Calculations on In2SeS in R3m with LDA yield a lowest optical phonon frequency at Γ (imaginary shown as negative) of 42.82 cm⁻¹.
Calculations on K2SbNbO6 in Pmm2 (biaxially strained by -1% in the (100) plane) with PET-OMat-S (machine-learned potential) yield an E(ε) − E(0) of 2.702 meV/atom and an average in-plane stress (tensile positive) of -3.376 GPa.
Calculations on PdTe2 in P-3m1 (biaxially strained by -2% in the (0001) plane) with r2SCAN yield a density of states within about 0.2 eV of the Fermi energy of 0.464 states/eV per atom, an E(ε) − E(0) of 8.070 meV/atom and an average in-plane stress (tensile positive) of -2.622 GPa.
With r2SCAN, we obtain for Pb2TiSnO6 in P4/mmm a direction-averaged hole mass mh (harmonic mean) of 0.515 mₑ.
Calculations on CdSnPBi in R3m with PET-OMAD-S (machine-learned potential) (remark: without LO-TO splitting) yield an ω_max(Γ) of 298 cm⁻¹.
Calculations on ZnTa2O6 in C2/m (at 5 gigapascals) with PBE0@PBE yield a computed Eg (direct) of 6.611 eV. As measured, ZnTa2O6 (Pbcn) at ambient pressure has a band gap of 4.36 eV.
With GLLB-SC, we obtain for Ga4Al2P3Sb3 in P-4m2 (+2.4% uniaxial strain along [110]) a conduction-band effective mass of 0.08 mₑ.
Calculations on TiPtSi in Pnma with MACE-MPA-0 (machine-learned potential) yield a mean atomic volume of 15 Å³ per atom.
Calculations on Mn6CoHgO12 in R-3 with PBE+U yield a lattice constant a of 10.66 Å and a cell parameter along the c axis of 6.375 Å.
Calculations on Ba2NF in P-3m1 (biaxially strained by +1.5% in the (0001) plane) with PBE yield a total (electronic + ionic) dielectric constant of 26.
With PBE, we obtain for SnGe5 in P3m1 (at 6 gigapascals) a computed band gap of 0.0 eV.
Calculations on Ga3AlO6 in Cm (+3% uniaxial strain along [001]) with PBEsol yield an E(ε) − E(0) of 6.339 meV/atom and a uniaxial stress (tension positive) of 6.690 GPa.
Calculations on HgB2ZrO6 in R-3 with MACE-MPA-0 (machine-learned potential) yield a formation energy from the elements of -2.4 eV per atom.
Calculations on Ag2S in P63/mmc with PBEsol yield a density of 8.119 g/cm3, an avg. NN distance rNN of 2.696 Å, a lattice constant a of 4.480 Å, a cell parameter along the c axis of 5.831 Å and an average Ag-site bond length (first coordination sphere) of 2.895 Å. As measured, Ag2S (argentite (acanthite)) has a density of 7.1 g/cm³.
With r2SCAN, we obtain for NaCl-type ZnS a mean atomic volume of 16 Å³ per atom. Experimentally, ZnS (P63mc) has a volume of 19.81 Å³/atom (diffraction).
With PBE+U, we obtain for CsNaMnO3 in Cmcm a lattice constant a of 6.011 Å, a lattice parameter b of 11.22 Å and a cell parameter along the c axis of 5.634 Å.